Simulation summary

Formula & Symmetry & System & Functional & Result & experiment \\
\hline
Fe2Pt3Al & P-3m1 & - & r2SCAN & site magnetic moment (max.) 3.30 Bohr magnetons; spontaneous magnetization 0.00 T; absolute spin polarisation at the Fermi level 0.00 %; energy of the lowest non-ferromagnetic order relative to the ferromagnetic state -20 meV per magnetic atom & - \\
α-germanium monosulfide & - & - & r2SCAN & optical dielectric constant calculated with r2SCAN 10.62 & electronic permittivity 14.8 (along c) \\
AgSr$_{4}$Te$_{5}$ & #156 & - & r2SCAN & ΔH$_{f}$ -1.55 eV atom⁻¹ & - \\
Bi$_{16}$Ge$_{2}$Si$_{10}$O$_{49}$ & #1 & - & HSEsol & net magnetization 0.00 Bohr magnetons per atom & - \\
Al$_{3}$BaLiN$_{4}$ & #84 & - & r2SCAN+U ΔSCF, scaled to measurement & estimated position of the lowest-energy 4f–5d absorption of trivalent cerium 2.16 eV & - \\
Zr$_{2}$SiAsSe$_{2}$ & #47 & (011)-oriented surface & r2SCAN & work function φ 5.05 eV & - \\
Re$_{2}$Mo$_{3}$W$_{3}$Zr$_{4}$ & #12 & (20$\bar{3}$)-oriented surface & r2SCAN & surface energy σ 3.06 J/m2 & - \\
zincblende cadmium selenide & #216 & neutral Se monovacancy (V$_{\mathrm{Se}}$) & r2SCAN+rVV10 & total magnetic moment difference (cell with one vacancy minus perfect cell) 0.00 Bohr magnetons & - \\
ZnV$_{2}$N & #63 & - & PBEsol & volumetric mass density 6.83 g cm⁻³; energy above the convex hull of competing phases 72 meV atom⁻¹; density of states at the Fermi level 0.65 per eV per atom & - \\
SnGeO$_{4}$ & #65 & - & r2SCAN & ΔH$_{f}$ -1.79 eV atom⁻¹ & - \\
Ca$_{2}$Li$_{3}$PN$_{4}$ & #4 & (10$\bar{1}$)-oriented surface & r2SCAN & surface energy σ 0.97 J/m2 & - \\
Al$_{17}$PdCo$_{21}$Te$_{2}$ & #107 & - & r2SCAN & ΔH$_{f}$ -0.42 eV atom⁻¹ & - \\
SrNiSi2O6 & C2/c & - & r2SCAN+U & bulk elastic modulus 128 GPa & - \\
Ru$_{4}$BaP$_{3}$ & #123 & - & r2SCAN & net magnetization 0.00 Bohr magnetons per atom & - \\
V13S24 & C2/m & - & r2SCAN & ΔH$_{f}$ -1.08 eV atom⁻¹ & - \\
Mn$_{5}$Pb$_{2}$O$_{12}$ & #2 & - & r2SCAN+U+rVV10 & exfoliation energy 29.3 meV Å⁻²; exfoliation energy excluding the vdW contribution 14.2 meV Å⁻² & - \\